DFT results

Task: estimate the hybrid DFT (HSE06) result for a nanosheet of AlPS4 (aluminum thiophosphate) (lattice fixed to that of CrPS4).
Answer: computed smallest direct gap 3.299 eV

Q: What does DFT (LDA) give for Mn2InB2 (Cmmm) (remark: doubtful: it includes the strain energy of another functional's geometry)?
A: The E_f is -0.2 eV per atom.

Q: What does PBE+rVV10L give for GeSn (P3m1, #156) (-3.6% uniaxial deformation along [0001])?
A: The computed band gap Eg is 0.0 eV.

In experiments on unstrained HfO2 (monoclinic, P21/c), the smallest direct gap is 5.61 eV (powder, 300 K, diffuse reflectance).
Task: estimate the GW (G0W0@LDA) result for t-hafnium oxide (-1.2% equibiaxial strain in (001)).
Answer: computed smallest direct gap 6.598 eV

Experimentally, unstrained Y2Si2O7 (C2/m) has a volume of 12.92 Å³/atom (280 K, diffraction).
Q: What does r2SCAN+D3(BJ) give for β-yttrium disilicate (C2/m, #12) (+1.5% uniaxial deformation along [010])?
A: The volume per atom is 13 A^3/atom.

Task: estimate the DFT-PBE result for Pt4Sn3Zn3 (P2/m, #10).
Answer: crystal density 11.67 g/cc, mean nearest-neighbour distance 2.634 Å, cell length a 5.485 Å, b lattice parameter 4.486 Å, length of lattice vector c 7.705 Å and β (conventional cell) 90.08 deg

As measured, unstrained SiSe2 (phase not stated) has a band gap of 2.4 eV.
Q: What does PBE0@PBE give for SiSe2 (silicon diselenide) (I-42d, #122) (lattice fixed to that of GeSe2)?
A: The computed band gap Eg is 4.1 eV.

In the lab, Ni (Fm-3m) shows a saturation moment per atom of 0.616 μB (fcc, ground state, T = 0).
Task: estimate the DFT-PBE result for Ni (nickel).
Answer: net magnetization 0.6 μB per atom

Task: estimate the PET-OMAD-S (machine-learned potential) result for CN2Nb4 (I4/mmm, #139) (+1.5% equibiaxial strain in (001)).
Answer: total energy per atom referenced to zero strain 8.892 meV atom⁻¹ and direction-averaged in-plane stress σip (positive for tension) 7.725 GPa

Q: What does PBE0 give for AlGaN2 (P3m1, #156)?
A: The computed smallest direct gap is 4.715 eV.

Q: What does PBE+D3(BJ) give for HfI8Zr (P2, #3)?
A: The E_f is -1.2 eV per atom.

Task: estimate the DFT-PBEsol result for a nanosheet of MoS2Te2W (+1% in-plane biaxial strain) (remark: doubtful).
Answer: VBM depth below vacuum 5.1 eV

Q: What does AM05 give for InS2Ta (P-6m2, #187) (+0.5% uniaxial deformation along [1-100])?
A: The density of electronic states g(E) within roughly 0.2 eV on either side of the Fermi level is 0.313 states/eV per atom and the mean Fermi velocity ⟨vF⟩ is 5.097 10⁵ m/s.

Q: What does rVV10 give for O6PbSc2Ti (R32, #155) (external pressure of 6 GPa)?
A: The volume per atom is 12 A^3/atom.

Q: What does DFT (LDA) give for SnHgS2 (Pm)?
A: The E_f is -0.6 eV per atom.

Q: What does MACE-MPA-0 (machine-learned potential) give for RbScOSe (Pmm2) (remark: doubtful: it relaxed to a cell whose proportions differ from the given one's by over 8%)?
A: The E_f is -2.0 eV per atom.

As measured, Pt (Fm-3m) has a volume of 15.08 Å³/atom (diffraction).
Task: estimate the MS2 result for Pt (platinum) (Im-3m, #229).
Answer: volume per atom 15 A^3/atom

Q: What does DFT-PBEsol give for BiInN8Sc6 (C2/m, #12)?
A: The density of electronic states g(E) within roughly 0.4 eV on either side of the Fermi level is 0.092 states/eV per atom.

Q: What does DFT (r2SCAN) give for CNNbZr (P4/mmm, #123)?
A: The minimum optical phonon frequency ω_min at the Γ point (imaginary modes negative) is 197.1 1/cm.

Q: What does DFT-PBE give for O6PbSrZr2 (P4mm, #99)?
A: The volume per atom is 15 A^3/atom.

Task: estimate the DFT (r2SCAN) result for GaH6LiPd (P-31c, #163).
Answer: E_f 0.0 eV per atom

Q: What does GFN1-xTB (tight binding) give for CoIrNi2Si8 (R-3m, #166)?
A: The volume per atom is 15 A^3/atom.

Task: estimate the HSE06@PBE result for Al5Ga3N8 (Cm, #8) (-1.5% equibiaxial strain in (001)).
Answer: computed smallest direct gap 4.723 eV

Task: estimate the DFT-PBEsol result for NiPd (P-6m2, #187) (+2.25% equibiaxial strain in (10-10)).
Answer: volume per atom 13 A^3/atom